Calculated properties

[PBE] KNiFeF6 (P42/mmc): formation energy = -2.19 eV per atom
[PBE] Cl5CsLi4 (P2/m, no. 10): calculated least direct gap = 4.77 eV
[HSE06] β-manganese dioxide (P42/mnm, no. 136): formation energy = -1.63 eV per atom; vs observed: formation enthalpy -520 kJ/mol (298 K, Kubaschewski thermochemical tables)
[r2SCAN] Cs2F5O2Ta (P1, no. 1): magnetic moment = 0.00 μB per atom